Calculations on L12 FePt3 (Pm-3m, no. 221) (-0.8% [111] uniaxial strain) with DFT (r2SCAN) (remark: not the ground state) yield an atomic volume of 14.7 Å^3/atom. As measured, unstrained FePt3 (Pm-3m) has a volume of 14.42 Å³/atom (diffraction).
With MN12-SX, we obtain for C1 Ge5 Pb1 Si5 (P3m1, no. 156) a computed Eg of 0.00 eV.